First-principles data

At the r²SCAN level, Mn4Ir2PtGa (space group Imm2) shows a volume of 14.2 Å³ per atom.

According to r²SCAN, BC2N (space group R3m) has a volume of 5.8 Å³ per atom.

At the r²SCAN level, Ba3LaCuAs4 (space group P4/mmm) shows a volume of 32.7 Å³ per atom.

At the r2SCAN+rVV10 level, BiNbO3 (space group P21) shows a volume of 16.5 Å³ per atom.

At the r2SCAN+U level, Mn2AlO2F3 (space group P-1) shows a volume of 12.5 Å³ per atom.

At the r2SCAN+U level, SrMnWO6 (space group P21/c) shows a volume of 12.0 Å³ per atom.

According to r2SCAN+rVV10, FeBi (space group P6/mmm) has a volume of 21.4 Å³ per atom.

At the r²SCAN level, Y3MgSn2 (space group P42/mmc) shows a volume of 27.7 Å³ per atom.

According to r²SCAN, HfSi3 (space group Pmma) has a volume of 18.1 Å³ per atom.

At the HSE06+D3 level, CrP2N5 (space group P21/c) shows a volume of 11.2 Å³ per atom.

At the r²SCAN level, Cd4MnFe4Al6S20 (space group I-42m) shows a volume of 22.1 Å³ per atom.

At the r²SCAN level, CoPd2Pt (space group P-6m2) shows a volume of 14.2 Å³ per atom.

According to r2SCAN+rVV10, HfP2Se7 (space group Fmmm) has a volume of 26.5 Å³ per atom.

At the r2SCAN+U level, MgFe8Ga2TiO16 (space group I-42d) shows a volume of 10.8 Å³ per atom.

According to r2SCAN+rVV10, BiRhRuO6 (space group P21/c) has a volume of 11.6 Å³ per atom.

According to r²SCAN, Ni2Pd3 (space group C2/m) has a volume of 13.4 Å³ per atom.

At the r2SCAN+rVV10 level, MoMnSb2 (space group Cm) shows a volume of 21.9 Å³ per atom.

At the r2SCAN+rVV10 level, BiSnF5 (space group Cc) shows a volume of 15.1 Å³ per atom.

At the r²SCAN level, CsTe3I (space group P-1) shows a volume of 48.4 Å³ per atom.

At the r²SCAN level, LuSc3O6 (space group Pcca) shows a volume of 12.4 Å³ per atom.

According to r²SCAN, Au7Sn2C (space group P-3) has a volume of 20.2 Å³ per atom.

Experiment gives TlAgSe (Pnma) a volume of 25.11 Å³/atom (diffraction). At the r²SCAN level, TlAgSe (space group Pnma) shows a volume of 24.8 Å³ per atom.

According to r2SCAN+rVV10, PdGeS3 (space group C2/m) (no spin) has a volume of 21.4 Å³ per atom.

According to r2SCAN+rVV10, GaNbSbO5 (space group P-3m1) has a volume of 14.9 Å³ per atom.